How well do first-principles methods describe ZrNiAl (P-62m)?

Lattice constant a. Calculations give 6.881 Å with DFT (PBE), 6.814 Å with DFT (PBEsol) and 6.839 Å with DFT (r2SCAN). Experiment gives 6.915 Å (X-ray diffraction).

Lattice constant c. Calculations give 3.529 Å with DFT (PBE), 3.517 Å with DFT (r2SCAN) and 3.487 Å with DFT (PBEsol). Experiment gives 3.466 Å (X-ray diffraction).